Computed values

revPBE+D3(BJ) run on B1 Br1 N2 Sr2 (R-3m) finished: calculated bandgap energy = 2.8 eV
rSCAN run on cubic SZO (Pm-3m) finished: average volume per atom = 14 Å^3/atom [measured: SrZrO3 (Pnma): volume = 13.79 Å³/atom (diffraction)]
PBEsol run on barium disilicide (BaSi2) (P6/mmm) finished: formation enthalpy = -0.4 eV per atom [measured: BaSi2 (Pnma): formation enthalpy = -36.6 kcal/mol (298 K)]
PBEsol run on manganese(II) telluride (MnTe) (I-4m2), 6 GPa finished: average volume per atom = 26 Å^3/atom [measured: MnTe (P63/mmc) at ambient pressure: volume = 25.70 Å³/atom (300 K, diffraction)]
PBE+U+D3(BJ)-ATM run on O4 Sn3 Zn1 (I4mm), uniaxial [001] strain of +2%, laterally clamped finished: calculated bandgap energy = 1.3 eV
PBE+U run on Au2 Mn1 O3 (Pmmn) finished: formation enthalpy = -0.8 eV per atom
PBEsol run on Pb6 S3 Se2 Te1 (P4/mmm), 1 GPa finished: average volume per atom = 27 Å^3/atom
PBE+D3(BJ) run on ZnGeN2 (P-6m2) (remark: doubtful) finished: DOS(EF) = 0.418 states/eV per atom
PET-OMat-S (machine-learned potential) run on RuCoIrSi6 (Imm2) finished: formation enthalpy = -0.4 eV per atom
r²SCAN run on CaV4O9 (P4/n) finished: maximum atom-resolved spin moment = 1.050 μB
PBEsol run on Re2AlB2 (Cmmm) finished: D_calc = 13.29 g/cm3, nearest-neighbor distance averaged over all atoms = 2.114 Å, lattice parameter along the a axis = 3.031 Å, b-axis lattice constant = 11.54 Å, length of lattice vector c = 3.008 Å, mean Re-site bond distance (CN = 6) = 2.296 Å
r²SCAN run on lanthanum yttrium oxide (LaYO3) (P3m1), uniaxial strain ∥ [11-20]: +1% finished: calculated bandgap energy = 4.6 eV